Simulation summary

At the PBE+D4 level, Cu2HOI (Pnma) shows an electron band mass of 0.23 m_e.

At the GGA-PBE level, Al2GaP2As (P3m1) (-1% uniaxial strain along [11-20]) shows an atomic volume of 21.6 Å³ per atom.

According to GGA-PBEsol, the bismuth titanium aluminum oxide Bi2TiAlO6 (I4/m) (at 12 GPa) has an atomic volume of 11.0 Å³ per atom.

At the mBJ level, the lutetium aluminum gallium oxide LuAlGa2O6 (Cm) shows a calculated minimum direct energy gap of 4.428 eV.

According to GGA-PBE, ZrTi3O8 (C222) (remark: doubtful: it includes the strain energy of another functional's geometry) has a formation energy per atom of -3.10 eV atom⁻¹.

According to SevenNet-l3i5 (machine-learned potential), the beryllium palladium fluoride BePdF6 (R-3) (-3.6% biaxial strain in the (0001) plane) has an E_strained − E_unstrained of 7.716 meV per atom and a mean in-plane stress σ∥ (positive = tensile) of -3.530 GPa.

At the GGA-PBEsol level, Ga4N2PAs (I-42m) (+1% biaxial strain in the (110) plane) shows an atomic volume of 16.1 Å³ per atom.

At the PBE+U level, MnV3O4F4 (Ama2) shows an atomic volume of 11.6 Å³ per atom.

According to r²SCAN+rVV10, the tantalum telluride TaTe2 (R-3m) (+3% uniaxial strain along [11-20]) has a DOS near EF (about ±0.2 eV) of 0.622 states/eV per atom, a Fermi-surface average of vF of 4.743 10⁵ m/s, an E_strained − E_unstrained of 7.104 meV per atom and an applied uniaxial stress (σ > 0 for tension) of 2.648 GPa.

At the HSE06 level, ordered CsPbCl1.5Br1.5 (P-4m2) (+3% biaxial strain in the (001) plane) shows a calculated electronic band gap of 2.81 eV. Experiment gives unstrained CsPbCl1.5Br1.5 (alloy, Pnma) a band gap of 2.6 eV (diffuse reflectance).

At the LDA level, c-HfO2 (remark: doubtful: it includes the strain energy of another functional's geometry) shows an energy relative to the P21/c phase of 56.54 meV per atom.

According to GGA-PBEsol, TiTa3Co8 (P3m1) has a DOS near EF (about ±0.4 eV) of 1.416 states/eV per atom.

At the GGA-PBE level, AuCs (Pm-3m) shows a calculated minimum direct energy gap of 1.768 eV.

At the LDA level, the Au-Co-In compound Au2CoIn (P3m1) (on the lattice of Au2AgIn) shows a net magnetization of 0.40 μB/atom.

At the HSE06@PBE level, cassiterite (SnO2) (-0.75% uniaxial strain along [001]) shows a calculated minimum direct energy gap of 2.400 eV. In the lab, unstrained SnO2 (tetragonal, P42/mnm) shows a band gap of 3.6 eV.

According to LDA, GaB2N2P (P3m1) has an electron band mass of 0.41 m_e.